Simulation summary

[PBE] SnCu, (10-10) film, t ≈ 7 Å, outermost Sn atoms replaced with Bi: work function φ = 4.29 eV
[PBEsol] Ga2AlSb3(100) (Imm2), 4.3 Å thin film: specific surface energy = 0.50 J/m2
[PBE] HfWO5 (Pm), N substituting for O (site 3 of 5), under +2% of biaxial strain in the (100) plane (on the ordered crystal's own axes), 5% N: cell parameter a = 3.904 Å, unit cell dimension b = 3.902 Å, c = 6.794 Å, average of the 2 shortest interatomic distances from the doping site = 1.899 Å, ΔV_atom/V_atom = 0.126 %
[r²SCAN] Al5SbPAs3 (Cm) (remark: doubtful: it includes the strain energy of another functional's geometry): formation energy from the elements = -0.55 eV per atom
[PBEsol] lithium nitride hydride (Li4NH) (I41/a): volume = 9.5 Å³/atom [measured: volume = 9.79 Å³/atom (293 K, diffraction)]
[r2SCANh] Mg2Zn2S3Se (P3m1), (11-20) surface, 7.9 Å film: VBM depth below vacuum = 6.60 eV
[HSE06@PBE] beta-yttrium pyrosilicate(110) (C2/m), 10.8 Å thin film: VBM depth below vacuum = 7.63 eV
[PBE] NbNiSi(110) (F-43m), 9.8 Å thin film: DOS near EF (about ±0.2 eV) = 0.413 states/eV per atom
[HSE06@PBE] MgZn2O3 (P21), neutral vacancy on the O sublattice (VO) (site 3 of 3), 24-site supercell: calculated max. energy gap near EF = 2.825 eV, calculated energy separation between the highest filled and lowest empty states = 2.825 eV [measured: MgZn2O3 (alloy, P63mc): band gap = 3.99 eV (film, optical transmission)]
[PBEsol] MgZn7O8 (P3m1), N atom occupying an O lattice site (NO) (site 8 of 8), doped with 12.5% nitrogen (remark: doubtful): total magnetization of the cell = 0.271 Bohr magnetons, maximum site-projected spin moment = 0.125 Bohr magnetons
[r2SCAN+rVV10] HfTi2N3(110) (I4/mmm), 4.4 Å thin film: work function φ = 2.43 eV
[LDA] MgCuO2(001) (I41/amd), 6.8 Å thin film: specific surface energy = 0.61 J/m2
[vdW-DF-C09] Lu2AlGaB8 (Amm2) (remark: doubtful: it includes the strain energy of another functional's geometry): formation energy from the elements = -0.46 eV per atom
[PBE] Cs2HgO2 (I4/mmm), (110) surface, 6.4 Å film: calculated direct band gap = 2.096 eV
[PBEsol] Li2VBiO6 (R3): volume = 11.0 Å³/atom
[HSE06] Mg2ZnO3(001) (Immm), 18.2 Å thin film: electron affinity χ = 2.37 eV